Calculated properties

| formula | symmetry | case | method | remark | result | experiment |
|---|---|---|---|---|---|---|
| CdI2-type tin(IV) selenide | - | uniaxially strained by +1.5% along [11̄00] | PBE+D3(BJ) | without LO-TO splitting | top zone-centre optical mode 237 cm^-1 | - |
| LiNO₃ (lithium nitrate) | R3̄c | - | LDA | - | atomic volume 8.8 A^3/atom | - |
| Bi₂OTe₂ | P4/nmm | - | PBE+D3(BJ) | - | ΔH_f -0.51 eV/atom | - |
| α-LiH₂N | I4̄ | -3% isotropic strain within the (110) plane | GGA-PBEsol | without LO-TO splitting | top zone-centre optical mode 3405 cm^-1 | unstrained LiH2N (tetragonal lithium amide, I-4): highest zone-centre phonon 3324 cm⁻¹ (powder, Raman microscopy) |
| B2 GaRu | Pm3̄m | - | GGA-PBEsol | - | DOS within ~0.2 eV of E_F 0.894 states/eV per atom; mean carrier speed at the Fermi energy 4.820 10⁵ m/s; G_Hill 103.0 GPa; Young's modulus E in the Hill approximation 268.7 GPa; C11 330.8 GPa; C12 176.8 GPa | - |
| Sn2Ge2SeTe3 | Cm | -2% uniaxial strain along [001] | GGA-PBEsol | doubtful: the gap is so narrow that the bands may be inverted | electron effective mass m* 0.28 m_e | - |
| Pb₂Cd₂CuAu | F222 | - | GGA-PBE | - | crystallographic density D_x 10.81 g/cm^3; ⟨d_NN⟩ 2.902 Å | - |
| MoCu5 | R-3c | - | LDA | - | lattice parameter a 4.412 Å; unit-cell parameter c 25.24 Å; crystallographic density D_x 9.684 g/cm^3; ⟨d_NN⟩ 2.516 Å; minimum first-shell coordination distance d_min of Cu 2.488 Å; longest Cu–neighbour distance in the first coordination sphere 2.581 Å | - |